| Crystal | Space group | measured | Functional | Result |
|---|---|---|---|---|
| Ca48HfAl17 | P-1 | - | r²SCAN | magnetic moment 0.00 μB/atom |
| BaThO3 | R3c, no. 161 | BaThO3 (Pm-3m): volume 17.98 Å³/atom (diffraction) | r2SCAN+rVV10 | mean atomic volume 18.2 Å³/atom |
| Hg2HfBr6 | P-1, no. 2 | - | r2SCAN+rVV10 | mean atomic volume 30.3 Å³/atom |
| AgHg2BSe4 | I-4, no. 82 | - | r2SCAN+rVV10 | formation energy from the elements -0.16 eV per atom |